TM run on ferroelectric LiNbO3 (space group R3c), Te substituting for Li, 1 in 8 (remark: doubtful: the moment doesn't fit the electron count, so bands are partly filled on this k-mesh) finished: calculated max. energy gap near EF = 2.195 eV, calculated energy gap between occupied and unoccupied states = 0.000 eV; vs measured: undoped LiNbO3 (R3c): band gap = 3.97 eV (optical absorption edge)
r²SCAN+rVV10 run on stannite CZGS (space group I-42m, No. 121), molybdenum atom occupying a copper lattice site, 1 in 10 finished: calculated max. energy gap near EF = 0.374 eV, calculated energy gap between occupied and unoccupied states = 0.000 eV; vs measured: undoped Cu2ZnGeS4 (stannite, I-42m): band gap = 2.25 eV (300 K, direct)
DD-RSH-CAM run on In₈P₆AsSb (space group Amm2, No. 38) finished: calculated max. energy gap near EF = 0.646 eV, calculated energy gap between occupied and unoccupied states = 0.646 eV
r²SCANh run on stannite-type copper cadmium tin selenide finished: calculated max. energy gap near EF = 0.549 eV, calculated energy gap between occupied and unoccupied states = 0.492 eV; vs measured: band gap = 0.96 eV (tetragonal)